compound  symmetry  system  functional  remark  result  measured
W3MoGeSi7  Imm2  neutral W vacancy (next to 2 Ge and 8 Si), 36-atom cell, from the pure elements  WC  doubtful: it includes the strain energy of another functional's geometry  ΔEf 2.80 eV  -
Ba5Se2S2Te  Immm  -  DFT-r2SCAN  -  calculated VBM–CBM gap 2.20 eV  -
LuPtSn  P31m  neutral vacant Lu site (Vac_Lu), 27-site supercell  DFT-r2SCAN  -  mean outward relaxation of the nearest neighbours around the defect -0.002 angstrom; greatest distance moved by any host atom 0.157 angstrom  -
Ti3NbAl2N2  P3m1  Bi at the Ti position (Bi_Ti) (site 1 of 3), 1/12 substitution  DFT-r2SCAN  -  unit-cell parameter a 3.002 angstrom; length of lattice vector c 14.18 angstrom; mean dopant-site bond length (CN = 3) 2.678 angstrom; change in cell volume per atom 3.871 %  -
Ta2BP  P63/mmc  (11-20) surface plane, 8.3 Å thick film  DFT-r2SCAN  -  surface energy γ 3.25 J m⁻²  -
W2Mo3S5Se5  Cm  sheet, 2 layers  HSE06+D3(BJ)  -  calculated VBM–CBM gap 1.63 eV  -
NbCuSe2  P63mc  neutral vacant Nb site (Vac_Nb), relative to the pure elements, supercell of 32 atoms  DFT-HSE06  doubtful: it includes the strain energy of another functional's geometry  ΔEf 3.80 eV  -
Zr3Ta4C7  P1  neutral vacant Ta site (Vac_Ta) (site 3 of 4), 42-site supercell  DFT (LDA)  -  density of states within about 0.4 eV of the Fermi energy 0.263 states/eV per atom  -
MnGa2S4  R3m  nanosheet, layer count 2  rev-vdW-DF2  -  calculated VBM–CBM gap 0.00 eV  bulk MnGa2S4 (I-4): band gap 3.75 eV (single crystal, along c, spectroscopic ellipsometry)
Mg2Pd8Zn  P4/mmm  -  PET-OMat-S (machine-learned potential)  -  elastic modulus C44 52.27 GPa; Poisson's ratio (Voigt–Reuss–Hill average) 0.401  -
A15 Nb3Rh  -  As at the Rh position (As_Rh), 1/8 substitution  DFT-r2SCAN  -  substitution energy -0.34 eV  -
Pb4SnSe2Te3  Cm  -  PET-OMAD-S (machine-learned potential)  -  min. optical phonon freq. at Γ (imag. as negative) 32.46 1/cm  -
In4Sn5  I4/mmm  neutral Sn vacancy (next to 8 In and 4 Sn), 27-atom cell, In-rich  DFT-r2SCAN  -  ΔEf 0.24 eV  -
Nb2Ir2In  P4/mbm  (100) surface plane, 11.5 Å thick film  DFT-PBEsol  -  surface energy γ 2.47 J m⁻²  -
Li2O  Fm-3m  Cd substituting for Li, 1 in 32  DFT-HSE06  -  unit-cell parameter a 4.657 angstrom; mean dopant-site bond length (CN = 4) 2.284 angstrom; change in cell volume per atom 6.030 %  -
Sc2Te3  R-3c  -  DFT-HSE06  -  calculated VBM–CBM gap 1.05 eV  -